Calculated properties

Task: estimate the r2SCAN0 result for LBO (LBO).
Answer: lattice constant a 8.334 Å, lattice constant b 7.305 Å and lattice constant c 5.160 Å
Experimentally, LiB3O5 (Pna21) has a = 8.444, b = 7.378, c = 5.142 Å (293 K, diffraction, on the paper's own axes).

Q: What does B3LYP give for Sn4As3 (R-3m, No. 166)?
A: The lattice constant a is 4.186 Å and the lattice constant c is 38.751 Å.
Experimentally, it has a = 4.087, c = 36.045 Å (X-ray diffraction).

Task: estimate the HSEsol result for HfAu2 (I4/mmm, No. 139).
Answer: lattice constant a 3.521 Å and lattice constant c 8.659 Å
When HfAu2 (I4/mmm) is measured, a = 3.527, c = 8.663 Å (MoSi2 type).

Q: What does revTPSS give for TmAu2 (I4/mmm, No. 139)?
A: The lattice constant a is 3.631 Å and the lattice constant c is 8.899 Å.
Experimentally, it has a = 3.644, c = 8.896 Å (diffraction).

Q: What does GGA-PBE give for Nb5Ga3 (I4/mcm, No. 140)?
A: The lattice constant a is 10.356 Å and the lattice constant c is 5.080 Å.
Experiment gives it a = 10.306, c = 5.07 Å (W5Si3 type).

Q: What does GGA-PBE give for BaIn2O4 (P21/c, No. 14)?
A: The lattice constant a is 10.554 Å, the lattice constant b is 5.915 Å, the lattice constant c is 14.651 Å and the cell angle β is 110.12 degrees.

Task: estimate the vdW-DF-cx result for ceria (CeO2) (Fm-3m).
Answer: lattice constant a 5.419 Å
When it is measured, a = 5.41 Å (fluorite, X-ray diffraction).

Task: estimate the r2SCAN+D3 result for alpha-zirconium (P63/mmc, No. 194).
Answer: lattice constant a 3.225 Å and lattice constant c 5.125 Å
Experiment gives it a = 3.231, c = 5.146 Å (α, hexagonal).

Task: estimate the PBE0 result for orthorhombic calcium dichloride (Pnnm, No. 58).
Answer: lattice constant a 6.368 Å, lattice constant b 6.471 Å and lattice constant c 4.186 Å
Experiment gives it a = 6.261, b = 6.429, c = 4.167 Å (298 K, X-ray powder diffraction, on the paper's own axes).

Q: What does MS2 give for Li2B4O7 (dilithium tetraborate) (I41cd, No. 110)?
A: The lattice constant a is 9.439 Å and the lattice constant c is 10.543 Å.
In experiments on Li2B4O7 (I41cd), a = 9.47 Å.

Q: What does LDA give for tetragonal TlInTe2 (I4/mcm)?
A: The lattice constant a is 8.287 Å and the lattice constant c is 7.045 Å.
In the lab, TlInTe2 (I4/mcm) shows a = 8.494 Å.

Task: estimate the RPBE result for TiNiSb (F-43m).
Answer: lattice constant a 6.000 Å
In the lab, it shows a = 5.872 Å (diffraction).